Calculated properties

DFT (r2SCAN) gives Co2FeAl in I4/mmm a calculated energy gap of 0.00 eV. r²SCAN+U gives Fe₂Sc₃B₃O₁₂ in Ia3̄d, #230 a calculated energy gap of 2.29 eV. DFT (r2SCAN) gives Y₃PdGe₂ in Pnma, #62 a calculated energy gap of 0.00 eV. an optimally tuned hybrid with spin-orbit coupling gives GePO2F5 in C2 a calculated energy gap of 10.72 eV. DFT (r2SCAN) gives Rb3Cu3P2 in R-3m a calculated energy gap of 1.58 eV. hybrid DFT (HSE06) gives Ac₂NiCoO₆ in R3̄, #148 a calculated energy gap of 1.31 eV. hybrid DFT (HSE06) predicts that BaZn₂BiSb in Pnma, #62 has a calculated energy gap of 0.16 eV. hybrid DFT (HSE06) predicts that Ca₂BN₂(N₃) in I4̄m2, #119 has a calculated energy gap of 3.72 eV. hybrid DFT (HSE06) predicts that Fr₂LiOs(CN)₆ in Fm3̄m, #225 has a calculated energy gap of 0.89 eV. GW (G₀W₀@HSE06) predicts that Na₂O in P4/nmm, #129 (start: HSE06) has a calculated energy gap of 4.85 eV. DD-r²SCANH gives KLiBeF₄ in P31c, #159 a calculated energy gap of 13.63 eV. hybrid DFT (HSE06) predicts that TlPbBr3 in Cmcm has a calculated energy gap of 3.12 eV. DFT-PBE gives Hf₉Os₈Pd₂ in I4/mmm, #139 a calculated energy gap of 0.00 eV. hybrid DFT (HSE06) gives elpasolite Rb₂NaYF₆ in Fm3̄m, #225 a calculated energy gap of 8.85 eV. hybrid DFT (HSE06) gives BaCu₂P₄ in I4/mmm, #139 a calculated energy gap of 0.00 eV. DFT (r2SCAN) gives CsNb2O4 in Pmm2 a calculated energy gap of 0.00 eV. DFT (r2SCAN) gives Sc3CoNi2Sb3 in P3m1 a calculated energy gap of 0.00 eV. DFT (r2SCAN) gives NdMnReO₆ in P2₁, #4 (remark: 4f levels left out) a calculated energy gap of 0.95 eV. r²SCAN+rVV10 predicts that B1 YBi has a calculated energy gap of 0.00 eV. In experiments on it, the band gap is 0 eV (metallic, no gap). hybrid DFT (HSE06) gives Ruddlesden–Popper Ba₃Sn₂O₇ a calculated energy gap of 3.54 eV. HSE06+D3 gives CsAgCl₃ in I4/mmm, #139 a calculated energy gap of 0.14 eV. r²SCAN+rVV10 predicts that CsLu2O3(OH) in I4mm has a calculated energy gap of 3.10 eV. hybrid DFT (HSE06) predicts that KLiS in P6₃/mmc, #194 has a calculated energy gap of 3.83 eV. hybrid DFT (HSE06) predicts that Hg₂ThF₆ in Ibam, #72 has a calculated energy gap of 3.56 eV.